PET-OMat-S (machine-learned potential) gives monoclinic Pt2Si4TaTi (P2/m, monoclinic) (remark: without LO-TO splitting) a highest optical phonon frequency at Γ of 392 cm^-1.
DFT (PBEsol) predicts that a sheet of GeSe (remark: without LO-TO splitting) has a highest optical phonon frequency at Γ of 236 cm^-1.
MACE-MPA-0+D3(BJ) (machine-learned potential) gives monoclinic NiP2 ((100) biaxial strain, ε_∥ = +1.6%, ε_⊥ = 0) (remark: without LO-TO splitting) a highest optical phonon frequency at Γ of 364 cm^-1.
PET-OMat-S (machine-learned potential) gives CoPtPd2Si4 (Pm) (remark: without LO-TO splitting) a highest optical phonon frequency at Γ of 415 cm^-1.
Measurements on unstrained C (diamond, Fd-3m) find a highest zone-centre phonon of 1332 cm⁻¹ (single crystal, Raman). GFN1-xTB (tight binding) gives cubic C (Fd-3m, cubic) ((001) biaxial strain, ε_∥ = +2%, ε_⊥ = 0) (remark: without LO-TO splitting) a highest optical phonon frequency at Γ of 1273 cm^-1.
DFT (PBE) gives tetragonal Ba2GaO6Ta (P4/mmm, tetragonal) (biaxially strained by +2.4% in the (100) plane) (remark: without LO-TO splitting) a highest optical phonon frequency at Γ of 647 cm^-1.
PET-OMat-S (machine-learned potential) predicts that orthorhombic Se4SnZr (Cmmm, orthorhombic) (remark: without LO-TO splitting) has a highest optical phonon frequency at Γ of 222 cm^-1.
MACE-MPA-0 (machine-learned potential) predicts that Sr2RuSnO6 (I4/m) (remark: without LO-TO splitting) has a highest optical phonon frequency at Γ of 681 cm^-1.
Experiment gives ClLi (Fm-3m) a highest zone-centre phonon of 201 cm⁻¹ (film, far-infrared transmission). PBE+D3(BJ) gives cubic ClLi (Fm-3m, cubic) (constrained to the LiBr lattice) (remark: without LO-TO splitting) a highest optical phonon frequency at Γ of 45 cm^-1.
DFT (PBE) gives cubic perovskite Cl3CsPb (biaxially strained by -1.6% in the (001) plane) (remark: without LO-TO splitting) a highest optical phonon frequency at Γ of 147 cm^-1.
As measured, GeO2 (P42/mnm) has a highest zone-centre phonon of 870 cm⁻¹ (rutile, single crystal, nonpolarized backscattering Raman). DFT-LDA predicts that rutile GeO2 (P42/mnm) (remark: without LO-TO splitting) has a highest optical phonon frequency at Γ of 841 cm^-1.
DFT (PBEsol) predicts that cubic AgMgZn2 (Fm-3m, cubic) (remark: without LO-TO splitting) has a highest optical phonon frequency at Γ of 246 cm^-1.